Calculations on Hg2Cd2Se3Te (space group Pm) with SG4 yield a volume of 30.1 Å³/atom.
With DFT-r2SCAN, we obtain for CuGeTe (space group Pmn21) (on the lattice of PdGeTe) a mean distance to the nearest neighbour of 2.573 Å and a mean distance from the Cu site to its 6 nearest neighbours of 2.612 Å.
With DFT-PBEsol, we obtain for Mg2Cd2Hg2TeS5 (space group C2) (-3% uniaxial strain along [010]) a volume of 25.5 Å³/atom.
Calculations on A15 Mo3Ir with DFT (LDA) yield a formation energy of -0.10 eV/atom.
Calculations on NiAg2In (space group I4/mmm) (on the lattice of AuAg2In) with DFT-r2SCAN yield a density of states within about 0.2 eV of the Fermi level of 0.501 states/eV per atom and a largest spin moment on one atom of 0.000 μB.
With DFT-r2SCAN, we obtain for C49 TiSi2 (space group Cmcm) (+1.5% uniaxial strain along [001]) a lattice constant a of 3.511 Å, a lattice constant b of 13.48 Å, a lattice constant c of 3.618 Å, a density of 4.035 g/cm³, a mean distance to the nearest neighbour of 2.502 Å and a shortest distance from Si to its first shell of neighbours of 2.391 Å. Experiment gives TiSi2 (Cmcm) a = 3.55, b = 13.49, c = 3.55 Å (film, X-ray diffraction, on the paper's own axes). Experiment gives unstrained TiSi2 (C49, Cmcm) a density of 3.85 g/cm³ (X-ray).
With DFT-r2SCAN, we obtain for YbNi2Si2 (space group I4/mmm) (+1.5% biaxial strain in the (100) plane) (remark: doubtful: two programs disagree under PBEsol) a lattice constant c of 9.700 Å, a shortest distance from Yb to its first shell of neighbours of 3.039 Å and a strain normal to the (100) plane of -1.200 %.
Calculations on η-Mn3N2 (-1.6% uniaxial strain along [001]) with DFT-PBEsol yield a magnetic moment of 0.00 μB/atom.